First-principles data

Q: What does DFT-LDA give for In3GaP2As2 in Amm2?
A: The V/N is 25 Å3/atom.

Task: estimate the HSE06 hybrid DFT result for Ac1 Ag2 B1 S4 in #23 (-3.6% uniaxial strain along [100]).
Answer: calculated direct band gap 1.570 eV

Task: estimate the HSE06 hybrid DFT result for Ca2 Cu2 Ge1 Si1 in #187 (remark: doubtful: it relaxed to a cell whose proportions differ from the given one's by over 8%).
Answer: E_form -0.4 eV atom⁻¹

Task: estimate the PBEsol+D3(BJ) result for orthorhombic CuGeO3 in Pmma (-1.5% uniaxial strain along [010], other dimensions held) (remark: not the ground state).
Answer: magnetic moment 0.1 μB per atom

Task: estimate the DFT (PBEsol) result for LiAt in F-43m.
Answer: E_form -1.1 eV atom⁻¹

Task: estimate the EV93 result for Sr₂AuN (strontium gold nitride) in #166 (remark: doubtful).
Answer: one-third of the trace of the high-frequency dielectric tensor 9.312 and long-wavelength refractive index n_∞ averaged over polarisation directions 3.051

Task: estimate the DFT (PBEsol) result for cubic perovskite strontium ferrate(IV) in #221 (remark: without LO-TO splitting).
Answer: highest-frequency Γ mode without LO–TO splitting 538 1/cm
When SrFeO3 (Pm-3m) is measured, the highest zone-centre phonon is 559 cm⁻¹ (cubic perovskite, 300 K, far-infrared ellipsometry).

Q: What does r2SCAN meta-GGA give for the Mg-Cu compound MgCu₅ in #189?
A: The a is 4.538 angstrom, the c lattice constant is 4.198 angstrom, the calculated density is 7.588 g/cm³ and the ⟨d_NN⟩ is 2.547 angstrom.

Q: What does HISS give for Rb₂TeO₃ (rubidium tellurite) in #150?
A: The calculated bandgap is 5.3 eV.

Task: estimate the HSEsol result for Na3MnH6 in R-3 (-1.2% biaxial strain in the (11-20) plane).
Answer: lowest optical phonon frequency at Γ (imaginary shown as negative) 107.5 1/cm

Q: What does DFT (PBEsol) give for the Ca-Au-Li compound CaAuLi in #44 (remark: without LO-TO splitting)?
A: The highest-frequency Γ mode without LO–TO splitting is 369 1/cm.

Task: estimate the N12 result for AuBiS2 in R-3m (+1.5% biaxial strain in the (0001) plane).
Answer: V/N 29 Å3/atom

Q: What does r2SCAN meta-GGA give for Fr₄AgBr₃ (francium silver bromide) in #65?
A: The conduction-band effective mass is 0.52 m_0.

Q: What does DFT (PBEsol) give for SrPb₂S₃ (strontium lead sulfide) in #164 (remark: without LO-TO splitting)?
A: The highest-frequency Γ mode without LO–TO splitting is 244 1/cm.

Task: estimate the HSE06 hybrid DFT result for PdIn2 in P4/nmm (remark: doubtful: it includes the strain energy of another functional's geometry).
Answer: E_form -0.4 eV atom⁻¹

Task: estimate the r2SCAN meta-GGA result for Ca2FeAgO6 in R-3.
Answer: V/N 11 Å3/atom